Calculated properties

compound; space group; system; method; remark; result; lab value
NbSeS; R3m; 1 + 1 superlattice; vdW-DF3-opt1; -; volume 20 Å³ per atom; -
MgCdZnHgSe4; Pmm2; 1 + 1 superlattice; OFR2; -; calculated band gap 0.7 eV; -
AlRe2V2W; Pm, No. 6; 2/2 SL; r²SCAN+SOC; -; energy of formation -0.1 eV per atom; -
At2Sn; -; sheet, parallel bilayer, At-on-Sn stacking; MGGAC; -; electron affinity 3.6 eV; -
SeTi; P-6m2, No. 187; -; MS2; -; volume 17 Å³ per atom; SeTi (P63/mmc): volume 17.06 Å³/atom (diffraction)
Ag3Ca2Ga; R-3m, No. 166; -; HSE06; doubtful: it includes the strain energy of another functional's geometry; energy of formation -0.3 eV per atom; -
S2Se2TiZr; Cm, No. 8; 1/1 SL; HSE06+D3(BJ); -; volume 21 Å³ per atom; -
Al2IrPt; R-3m, No. 166; 2/2 SL; PBEsol; -; calculated band gap 0.0 eV; -
MnO4W; Cmcm, No. 63; -; r²SCAN0; not the ground state; net moment 0.8 μB per atom; -
AsSU; P4/nmm, No. 129; -; r2SCAN; -; energy of formation -1.5 eV per atom; -
CuLiO2Sr; P-4m2, No. 115; 2/2 SL; r2SCAN; -; mean electron mass 0.59 electron masses; -
Ag2AlGaO4; R-3m; 2 + 2 superlattice; PBEsol; -; mean electron mass 0.45 electron masses; -
Ga2Mn2Se5; -; sheet, parallel bilayer, Se-on-Ga stacking; r²SCAN+rVV10; -; "density of states within about 0.2 eV of the Fermi level 0.058 states/eV per atom; largest spin moment on one atom 4.524 μB; binding energy of the two layers 0.261 J/m²"; -
AsCr4P; P4/nmm, No. 129; 2/2 SL; PBEsol+DMFT; not the ground state; calculated band gap 0.0 eV; -
BiInSe2; R-3m, No. 166; -; BLYP; -; volume 33 Å³ per atom; -
alpha-AgAlO2; -; -; LDA; doubtful: it includes the strain energy of another functional's geometry; energy of formation -2.4 eV per atom; -
AlCr4Ga; P4/mmm, No. 123; 1/1 SL; r2SCAN; doubtful; net moment 0.0 μB per atom; -
Heusler Ru2SiV; -; -; r2SCAN; not the ground state; net moment 0.2 μB per atom; -
Ag2AsCaPSr; P3m1, No. 156; 1/1 SL; AM05; -; volume 22 Å³ per atom; -
Sc2IrCo; Fm-3m; -; HSE06; -; energy of formation -0.9 eV per atom; -
NiPtTa; C2/m, No. 12; 2/2 SL; PBEsol; -; energy of formation -0.5 eV per atom; -
BaAg2; P6/mmm; -; PBEsol; -; "reflectance at 589 nm 60.89 %; refractive index at 589 nm 1.643; extinction coefficient at 589 nm 3.133; extinction coefficient at 193 nm 1.379"; -
D019 Ir3Mo; -; -; WC; -; density of states within about 0.4 eV of the Fermi level 0.651 states/eV per atom; -
AgMgY2; Fm-3m, No. 225; -; PET-OMat-S (machine-learned potential); -; bulk modulus 50 GPa; -